First-principles data

formula & space group & lab value & method & result \\
\hline
orthorhombic lithium aluminum selenide & Pmc21 & LiAlSe2 (Pna21): band gap 3.6 eV (powder, optical band gap) & HSE06 & calculated lowest direct bandgap 3.31 eV; density ρ 3.44 g/cm^3; ΔE vs. competing phases 11 meV per atom \\
monoclinic tetraphosphorus octoxide & C2/c & P4O8 (phase not stated): density 2.54 g/cm³ (single crystal, 296 K) & HSE06+D3 & calculated lowest direct bandgap 5.74 eV; density ρ 2.59 g/cm^3 \\
cubic intermetallic ZrPdSn & F-43m & - & HSE06 & calculated lowest direct bandgap 1.45 eV \\
CuCd2O2Cl2 & I4/mmm & - & r2SCAN+rVV10 & calculated lowest direct bandgap 1.02 eV \\
tetragonal potassium palladium fluoride (K3Pd4F13) & I4/mmm & - & HSE06 & calculated lowest direct bandgap 2.48 eV \\
triclinic PdSeS & P-1 & PdSeS (alloy, Pbca): band gap 0.65 eV & HSE06 & calculated lowest direct bandgap 1.36 eV \\
orthorhombic CuAsSe & Cmc21 & - & HSE06 & calculated lowest direct bandgap 0.54 eV \\
CsZnAuSe2 & Cmme & - & HSE06 & calculated lowest direct bandgap 2.81 eV \\
kalsilite (AlKSiO4) & P63 & density 2.61 g/cm³ (kalsilite, hexagonal, specific gravity of mineral) & HSE06 & calculated lowest direct bandgap 6.38 eV; density ρ 2.58 g/cm^3; ΔE vs. competing phases -47 meV per atom \\
anorpiment (arsenic(III) sulfide) & P-1 & As2S3 (phase not stated): smallest direct gap 2.9 eV (single crystal, optical absorption and reflectivity) & HSE06 & calculated lowest direct bandgap 2.94 eV \\
tetragonal cesium tetrafluoroaluminate & P4/mmm & - & HSE06 & calculated lowest direct bandgap 9.89 eV \\
trigonal radium barium antimonide (RaBa2Sb2) & P-3m1 & - & HSE06 & calculated lowest direct bandgap 1.06 eV \\
monoclinic niobium tetraiodide & C2/m & - & HSE06 & calculated lowest direct bandgap 0.99 eV \\
CuPt-ordered In0.5Ga0.5P & R3m & band gap 1.85 eV (CuPt-ordered, 298 K, ordered alloy, smallest gap observed) & HSE06 & calculated lowest direct bandgap 1.49 eV \\
orthorhombic thallium copper tantalum selenide (Tl2CuTaSe4) & Fddd & - & HSE06 & calculated lowest direct bandgap 2.41 eV \\
LaInO3 & R3c & - & HSE06 & calculated lowest direct bandgap 4.37 eV \\